Simulation summary

1. TiMo3C2N2 (P-3m1): r²SCAN average volume per atom 10.1 Å³/atom
2. Ge2Hf3SiN8 (Pm): GGA-PBEsol average volume per atom 14.0 Å³/atom
3. AlSb (F-43m): r²SCAN average volume per atom 29.6 Å³/atom; vs measured: volume = 28.86 Å³/atom (diffraction)
4. Cd3ZnS2Te2 (#35): PET-MAD-S 1.6 (machine-learned potential) average volume per atom 28.4 Å³/atom
5. W3Mo (P21/m): PET-OMAD-S (machine-learned potential) average volume per atom 15.6 Å³/atom
6. La3In4Ge (I4/mcm): optB88-vdW average volume per atom 28.9 Å³/atom
7. Sc2CN (#123): optB88-vdW average volume per atom 12.1 Å³/atom
8. Pd4Te5Se3 (#156): GGA-PBEsol average volume per atom 22.1 Å³/atom
9. Sc5GaN6 (#12): PET-MAD-S 1.6+D3(BJ) (machine-learned potential) average volume per atom 10.9 Å³/atom
10. HfTi2ZrO8 (#89): SevenNet-l3i5 (machine-learned potential) average volume per atom 10.7 Å³/atom
11. CuGaSSe (#9): GGA-PBE average volume per atom 20.9 Å³/atom
12. AgSe (#216): r2SCAN+D3(BJ) average volume per atom 25.3 Å³/atom
13. In4Ga4As4BiSb3 (#160): r2SCAN+D3(BJ)-ATM average volume per atom 28.7 Å³/atom
14. GaAl3As4 (#8): DFT-LDA average volume per atom 22.4 Å³/atom
15. Cd4Se3S (Pm-3m): MACE-MPA-0 (machine-learned potential) average volume per atom 23.0 Å³/atom
16. Ni2ZnCu (#225): DFT-LDA average volume per atom 10.8 Å³/atom
17. spinel cadmium gallium oxide: MACE-MPA-0 (machine-learned potential) average volume per atom 11.9 Å³/atom
18. cubic zinc monoselenide: PET-OMAD-S (machine-learned potential) average volume per atom 22.4 Å³/atom; vs measured: volume = 22.55 Å³/atom (diffraction)
19. LiCrF4 (#10): MACE-MPA-0+D3(BJ) (machine-learned potential) average volume per atom 11.3 Å³/atom
20. Sc3Ga2N5 (#139): PET-OMat-S (machine-learned potential) average volume per atom 11.0 Å³/atom
21. ZnCdC2O6 (#148): RPBE average volume per atom 11.3 Å³/atom
22. tetragonal barium metatitanate (#99): MACE-MPA-0 (machine-learned potential) average volume per atom 13.4 Å³/atom; vs measured: volume = 12.86 Å³/atom (diffraction)
23. Na3LiGa4S8 (#81): GGA-PBEsol average volume per atom 22.3 Å³/atom
24. NaSnP (P63mc): r²SCAN average volume per atom 25.6 Å³/atom
25. fluorite-type Al2Cu: PET-OMat-S (machine-learned potential) average volume per atom 16.0 Å³/atom; vs measured: Al2Cu (I4/mcm): volume = 14.96 Å³/atom (diffraction)
26. SnPbSe2 (#123): GGA-PBEsol average volume per atom 27.5 Å³/atom
27. Al2Si2O7 (#15): SevenNet-0 (machine-learned potential) average volume per atom 10.9 Å³/atom
28. In2Ga4P3As3 (#8): PET-OMat-S (machine-learned potential) average volume per atom 24.1 Å³/atom
29. B-ditantalum pentoxide (#15): GGA-PBEsol average volume per atom 12.0 Å³/atom; vs measured: Ta2O5 (Pmmm): volume = 12.73 Å³/atom (diffraction)
30. YSc2AlN4 (#65): PET-OMat-S (machine-learned potential) average volume per atom 11.6 Å³/atom
31. Sn4GeCSi10 (#8): SevenNet-0 (machine-learned potential) average volume per atom 22.1 Å³/atom
32. In2SbBi (#11): GGA-PBEsol average volume per atom 28.2 Å³/atom